Calculated properties

- TaVO5(100) slab [P4/n], slab thickness = 10.2 Å: HSE06 (remark: doubtful: the cell's symmetry or starting geometry may have kept it from a lower structure) conduction band minimum below the vacuum level 5.45 eV
- Sr2CdAs2 [Cmc21], (100) surface, 8.8 Å film: HLE16 conduction band minimum below the vacuum level 3.15 eV
- In6TeS2Se3 [Cm], sheet, 2 layers: r2SCAN (remark: doubtful) conduction band minimum below the vacuum level 4.23 eV
- Ca2CdSb2(001) slab [Pnma], slab thickness = 8.7 Å: PBEsol conduction band minimum below the vacuum level 2.93 eV
- Cd3Zn2SeTe4 [Imm2], (010) surface, 8.8 Å film: HISS conduction band minimum below the vacuum level 3.60 eV
- NaBa2RuO6(110) slab [Fm-3m], slab thickness = 5.8 Å: HSE06 conduction band minimum below the vacuum level 4.23 eV
- BiInO3(11-20) slab [R3c], slab thickness = 8.8 Å: PBEsol conduction band minimum below the vacuum level 3.87 eV
- HfSn4SSe9, isolated sheet: r2SCAN+rVV10 (remark: doubtful) conduction band minimum below the vacuum level 5.55 eV
- orthorhombic GeS, isolated sheet, N = 2 layers: PBE0@PBE conduction band minimum below the vacuum level 2.88 eV [experiment: GeS (Pnma): electron affinity = 4.11 eV (photoemission ionisation energy minus band gap)]
- ZrS3 [P21/m], isolated sheet, number of layers: 1: MS-PBEl conduction band minimum below the vacuum level 4.63 eV
- LaInOSe2(110) slab [Aem2], slab thickness = 5.3 Å: HISS conduction band minimum below the vacuum level 3.04 eV
- RuSeTe(001) slab [P213], slab thickness = 6.2 Å: HSE06 conduction band minimum below the vacuum level 3.81 eV